{"compound": "Al₄PAs₃", "space_group": "Amm2, No. 38", "method": "optB88-vdW", "remark": "without LO-TO splitting", "highest Γ-point phonon frequency [cm⁻¹]": 392}
{"compound": "Cr₄Cd₂CAs", "space_group": "P3̄m1, No. 164", "method": "DFT-PBEsol", "remark": "not the ground state; doubtful; without LO-TO splitting", "highest Γ-point phonon frequency [cm⁻¹]": 729}
{"compound": "HgZnSSe", "space_group": "R3m, No. 160", "system": "(0001) in-plane biaxial strain of +3%, no out-of-plane cell relaxation", "method": "PET-MAD-S 1.6+D3(BJ) (machine-learned potential)", "remark": "without LO-TO splitting", "highest Γ-point phonon frequency [cm⁻¹]": 256}
{"compound": "Mg4IrAuIn2", "space_group": "P-6m2", "method": "DFT-PBEsol", "remark": "without LO-TO splitting", "highest Γ-point phonon frequency [cm⁻¹]": 298}
{"compound": "HfCoIn₅", "space_group": "P4/mmm, No. 123", "method": "PET-OMat-S (machine-learned potential)", "remark": "without LO-TO splitting", "highest Γ-point phonon frequency [cm⁻¹]": 195}
{"compound": "CdZnSnO₄", "space_group": "Pmma, No. 51", "method": "MACE-MPA-0 (machine-learned potential)", "remark": "without LO-TO splitting", "highest Γ-point phonon frequency [cm⁻¹]": 635}
{"compound": "ScCu₂O₄", "space_group": "I4₁/a, No. 88", "method": "MACE-MPA-0 (machine-learned potential)", "remark": "without LO-TO splitting", "highest Γ-point phonon frequency [cm⁻¹]": 571}
{"compound": "L21 UNi₂In", "system": "(001) in-plane biaxial strain of +3.6%, no out-of-plane cell relaxation", "method": "DFT-r2SCAN", "remark": "without LO-TO splitting", "highest Γ-point phonon frequency [cm⁻¹]": 149}
{"compound": "MgPt₅Sn", "space_group": "P4/mmm, No. 123", "method": "PET-OMat-S (machine-learned potential)", "remark": "without LO-TO splitting", "highest Γ-point phonon frequency [cm⁻¹]": 264}
{"compound": "SiO2", "space_group": "P21/c", "experimental value": "SiO2 (P42/mnm): highest zone-centre phonon = 966.2 cm⁻¹ (Raman)", "method": "DFT-PBEsol", "remark": "without LO-TO splitting", "highest Γ-point phonon frequency [cm⁻¹]": 1235}
{"compound": "Sc₂MnAgC", "space_group": "P4/mmm, No. 123", "method": "PET-OMat-S (machine-learned potential)", "remark": "not the ground state; without LO-TO splitting", "highest Γ-point phonon frequency [cm⁻¹]": 700}
{"compound": "Zr4SiCdC2", "space_group": "P-6m2", "method": "PET-MAD-S 1.6 (machine-learned potential)", "remark": "without LO-TO splitting", "highest Γ-point phonon frequency [cm⁻¹]": 555}
{"compound": "NaBaCdBi", "space_group": "F4̄3m, No. 216", "method": "MACE-MPA-0 (machine-learned potential)", "remark": "without LO-TO splitting", "highest Γ-point phonon frequency [cm⁻¹]": 114}
{"compound": "K₄ThS₄", "space_group": "C2/m, No. 12", "method": "SevenNet-l3i5+D3(BJ) (machine-learned potential)", "remark": "without LO-TO splitting", "highest Γ-point phonon frequency [cm⁻¹]": 274}
{"compound": "V₂NbCo₃", "space_group": "P4/mmm, No. 123", "method": "DFT-HSE06", "remark": "doubtful: it relaxed to a cell whose proportions differ from the given one's by over 8%; without LO-TO splitting", "highest Γ-point phonon frequency [cm⁻¹]": 299}
{"compound": "MgCoGaO4", "space_group": "Imma", "method": "MACE-MPA-0 (machine-learned potential)", "remark": "without LO-TO splitting", "highest Γ-point phonon frequency [cm⁻¹]": 629}